Computed values

crystal, symmetry, method, computed smallest valence-to-conduction band gap at the same k-point [eV], experimental value
Si3Ge3N8, C2, HSE06@PBE, 4.598, -
cuprite (cuprous oxide), -, HSE06, 1.946, "band gap = 2.17 eV (cubic cuprite, 4 K, optical spectroscopy)"